- tetragonal Ni$_5$Co [P4/mmm, No. 123], +0.8% [110] uniaxial strain: HSE03 (remark: doubtful: the cell isn't fully relaxed) V/N 11.3 Å3/atom
- chalcopyrite lithium gallium selenide: rSCAN V/N 23.3 Å3/atom [experimental value: LiGaSe2 (Pna21): volume 22.98 Å³/atom (diffraction)]